Calculated properties

* Ba2Ge2O7Pb(001) slab in P-1: r²SCAN+rVV10 E_vac − E_VBM 5.40 eV
* magnesium selenide in P63/mmc: r2SCAN theoretical density 3.50 g/cm3, energy above the lowest-energy combination of other phases 49 meV/atom, atomisation energy per atom 3.55 eV/atom [experiment: MgSe (cubic): density = 4.2 g/cm³; MgSe (phase not stated): cohesive energy = 662 kJ/mol (heats of formation)]
* IrSi2 in P-3m1: r2SCAN bulk elastic modulus 151 GPa
* Ge2NbN2 in P63/mmc: r2SCAN formation energy from the elements -0.03 eV/atom
* Fe2Mo3O12 in P-1: r²SCAN+U+rVV10 cell volume per atom 14.5 Å³ per atom
* hafnium(IV) nitride in Pnma: HSE06 theoretical smallest valence-to-conduction band separation at the same k-point 1.87 eV, bandgap calculated with spin–orbit coupling (SOC) 1.83 eV [experiment: Hf3N4 (I-43d): band gap = 1.8 eV (at an unstated temperature, by x-ray absorption and emission); Hf3N4 (cubic (c-Hf3N4), I-43d): band gap = 1.8 eV]
* Cd2CuS4Zn in I-42m: r²SCANh theoretical Eg 0.46 eV
* GeHf2PbTe2 in P63/mmc: r²SCAN+rVV10 theoretical density 9.44 g/cm3, energy above the lowest-energy combination of other phases 87 meV/atom, atomisation energy per atom 4.92 eV/atom, N(EF) 0.34 per eV per atom